[PBE] Ta3W2Ni2Os (P4mm, #99): atomic volume = 15.3 Å³/atom
[PBE] Ti2VTe (P42/mmc, #131): atomic volume = 16.5 Å³/atom
[r2SCAN] Eu2Pd5AuH (Amm2): atomic volume = 16.8 Å³/atom
[r2SCAN+U+rVV10] ZnMn3O2Cl4 (C2, #5): atomic volume = 17.7 Å³/atom
[r2SCAN] Fe3AlC (R-3m, #166): atomic volume = 11.1 Å³/atom
[r2SCAN+rVV10] Th2TeI2 (R-3m): atomic volume = 34.7 Å³/atom
[r2SCAN+U] AgTiF6 (P21/c): atomic volume = 13.4 Å³/atom; vs measured: AgTiF6 (P-1): volume 14.10 Å³/atom (diffraction)
[r2SCAN] chalcopyrite LiInSe2: atomic volume = 26.3 Å³/atom
[r2SCAN] La3W2N7 (I4/mmm): atomic volume = 13.7 Å³/atom
[r2SCAN] LaRh3 (R-3m, #166): atomic volume = 18.1 Å³/atom; vs measured: volume 18.06 Å³/atom (diffraction)
[r2SCAN] Cu3Zn2V2O10 (P-3m1, #164): atomic volume = 17.4 Å³/atom
[PBE] Sn(TeO3)2 (P21/c, #14): atomic volume = 19.0 Å³/atom
[r2SCAN+U] MnFe2O3 (P-4m2, #115): atomic volume = 12.5 Å³/atom
[HSE06] Lu3TaO4N2 (P1, #1): atomic volume = 13.6 Å³/atom
[r2SCAN] cubic Cs2AgBiCl6: atomic volume = 31.6 Å³/atom; vs measured: volume 31.43 Å³/atom (293 K, diffraction)
[r2SCAN] Mg2PdPt (P4/mmm, #123): atomic volume = 15.5 Å³/atom
[r2SCAN] Zr4TiSn2Sb2 (C2221): atomic volume = 21.8 Å³/atom
[PBE] CsTlCdBr4 (Ama2, #40): atomic volume = 44.3 Å³/atom
[HSEsol] BaCuScTe3 (Cmcm, #63): atomic volume = 28.4 Å³/atom
[r2SCAN] Y2Be2S (R-3m, #166): atomic volume = 18.7 Å³/atom
[r2SCAN] Rb6K3Rh2O9 (P-1, #2): atomic volume = 20.7 Å³/atom
[r2SCAN] CuBeP (F-43m, #216): atomic volume = 12.6 Å³/atom
[PBE] BaF2 (P21/m, #11): atomic volume = 19.4 Å³/atom; vs measured: BaF2 (Fm-3m): volume 19.86 Å³/atom (diffraction)
[r2SCAN] ScFe6Co6 (Immm): atomic volume = 12.3 Å³/atom
[r2SCAN+D4] Pt2SeBr2 (I-4m2): atomic volume = 24.6 Å³/atom
[r2SCAN] LiLa5S8 (I-4): atomic volume = 23.7 Å³/atom
[r2SCAN] ScAlCO (R-3m, #166): atomic volume = 11.6 Å³/atom; vs measured: volume 11.55 Å³/atom (293 K, diffraction)
[PBE] AlVO4 (F-43m): atomic volume = 21.4 Å³/atom
[r2SCAN] HfOsSi (Pnma, #62): atomic volume = 15.8 Å³/atom
[r2SCAN] CeRu2B2 (Fddd, #70): atomic volume = 14.7 Å³/atom; vs measured: CeRu2B2 (F222): volume 14.73 Å³/atom (diffraction)
[r2SCAN] K4Li3As7Te7O42 (P3): atomic volume = 14.3 Å³/atom
[r2SCAN+rVV10] LiAuCl2 (P42/mcm, #132): atomic volume = 25.0 Å³/atom